Simulation summary

Q: What does HSE06+D3 give for ZnBrCl [Cmc21, no. 36]?
A: The theoretical minimum direct band gap is 4.94 eV and the crystallographic density Dx is 3.71 g/cc.

Q: What does DFT (r2SCAN) give for CoOsO2Cl4 [C2/m, no. 12]?
A: The cell volume per atom is 25 A^3/atom.

Q: What does DFT (r2SCAN) give for Li2AgAs [P63mc, no. 186]?
A: The cell volume per atom is 17 A^3/atom.

Q: What does r2SCAN+rVV10 give for ZrBr [P3m1]?
A: The crystallographic density Dx is 5.74 g/cc, the decomposition energy ΔEd (compound minus competing phases) is 69 meV/atom, the cohesive energy is 4.84 eV per atom and the DOS(EF) is 0.44 per eV per atom.

Q: What does r2SCAN+rVV10 give for KPd2AlO6 [P-31m]?
A: The modulus of elasticity in shear is 33 GPa and the tensile modulus is 85 GPa.

Q: What does DFT (r2SCAN) give for SrAlGeH [P3m1]?
A: The cell volume per atom is 19 A^3/atom.

Task: estimate the DFT (r2SCAN) result for La2CdSb4 [P-4m2, no. 115].
Answer: cell volume per atom 31 A^3/atom

Task: estimate the hybrid DFT (HSE06) result for Ba2P2S6 (barium hexathiohypodiphosphate) [P21/c, no. 14].
Answer: theoretical energy gap 4.3 eV
As measured, it has a band gap of 4.3 eV (powder, 295 K, UV-vis diffuse reflectance).

Q: What does hybrid DFT (HSE06) give for Sr2Ge3O8 [R-3m, no. 166]?
A: The theoretical minimum direct band gap is 4.60 eV and the crystallographic density Dx is 5.27 g/cc.

Task: estimate the DFT (r2SCAN) result for CsNbN2 [Fd-3m, no. 227].
Answer: crystallographic density Dx 4.79 g/cc and cohesive energy 5.18 eV per atom

Q: What does DFT (r2SCAN) give for TiCrB [P-62m]?
A: The K0 is 196 GPa.

Task: estimate the DFT (r2SCAN) result for Pd3Bi [Pm-3m, no. 221].
Answer: crystallographic density Dx 12.70 g/cc, decomposition energy ΔEd (compound minus competing phases) 32 meV/atom, cohesive energy 3.85 eV per atom and DOS(EF) 0.98 per eV per atom